AlInSeTe3Zn in P1 was studied in MACE-MPA-0 (machine-learned potential), where its atomic volume equals 31.7 Å³ per atom. GeO2 in P63/mmc was studied in PBEsol, where its atomic volume equals 21.5 Å³ per atom. When GeO2 (P42/mnm) is measured, the volume is 9.26 Å³/atom (diffraction). S2Se6Sn3W in P3m1 was studied in rev-vdW-DF2, where its atomic volume equals 23.3 Å³ per atom. Pd5SnP in P4/mmm was studied in PBEsol, where its atomic volume equals 15.3 Å³ per atom. AlGa3N2As2 in R3m was studied in MACE-MPA-0 (machine-learned potential), where its atomic volume equals 17.0 Å³ per atom. Cs2Na2ZrSe4 in C222 was studied in SevenNet-0+D3(BJ) (machine-learned potential), where its atomic volume equals 34.9 Å³ per atom. the cobalt gallium germanide Co3GaGe2 in P6/mmm was studied in MACE-MPA-0 (machine-learned potential), where its atomic volume equals 13.9 Å³ per atom. Within MACE-MPA-0+D3(BJ) (machine-learned potential), Na2SrSe2 in P-3m1 (+1% biaxial strain in the (11-20) plane) is found to have an atomic volume of 27.3 Å³ per atom.